Task: estimate the PBEsol result for rhombohedral KNbO3 (R3m) (+1% biaxial strain in the (10-10) plane) (remark: without LO-TO splitting).
Answer: top optical phonon 584 cm-1
When unstrained KNbO3 (R3m) is measured, the highest zone-centre phonon is 600 cm⁻¹ (A1(TO) frequency).

Q: What does PBEsol give for YZn2Al (#38)?
A: The volume is 18 Å³/atom.

Task: estimate the r2SCAN result for K2SnWO6 (Fm-3m).
Answer: lowest optical phonon at the zone centre (negative if imaginary) 143.7 cm⁻¹, mean lattice thermal conductivity at 300 K 14.69 W/(m K) and mean lattice thermal conductivity at 300 K with a single isotope of each element 14.95 W/(m K)

Q: What does r2SCAN+D3(BJ)-ATM give for Ti2Ge5C7 (#160) (+2.4% biaxial strain in the (0001) plane)?
A: The energy relative to the unstrained cell is 17.88 meV/atom and the mean in-plane stress, positive in tension is 9.343 GPa.